First-principles data

Q: What does r²SCAN give for LaHfAs in P4/nmm?
A: The volume per atom is 24.5 Å³/atom.

Task: estimate the r²SCAN result for Y2SiMoO8 in I-4.
Answer: volume per atom 11.6 Å³/atom

Q: What does HSE06 give for HgRbLiTe in F-43m?
A: The volume per atom is 32.7 Å³/atom.

Q: What does r²SCAN give for Al2LaInSi in I4mm?
A: The volume per atom is 21.8 Å³/atom.

Task: estimate the HSE06 result for SnRhMnTi in F-43m.
Answer: volume per atom 14.6 Å³/atom

Task: estimate the BEEF-vdW result for Mg4NiZn3 in P4/mmm.
Answer: volume per atom 17.3 Å³/atom

Task: estimate the PBEsol result for AlGa2InP4 in P-42m.
Answer: volume per atom 21.4 Å³/atom

Task: estimate the MACE-MPA-0 (machine-learned potential) result for Ga5P3AsSb in R3m.
Answer: volume per atom 23.0 Å³/atom

As measured, SiBr4 (P21/c) has a volume of 33.91 Å³/atom (147 K, diffraction).
Task: estimate the rev-vdW-DF2 result for SiBr4 (tetrabromosilane) in I-43m.
Answer: volume per atom 39.1 Å³/atom

Task: estimate the HSE06 result for Zn3CdSe4 in R3m (at 3 GPa).
Answer: volume per atom 23.4 Å³/atom

Q: What does PBEsol give for Al2AgLiTe4 in I-4?
A: The volume per atom is 29.6 Å³/atom.

Q: What does PBEsol give for CdMgS2 in R3m?
A: The volume per atom is 23.6 Å³/atom.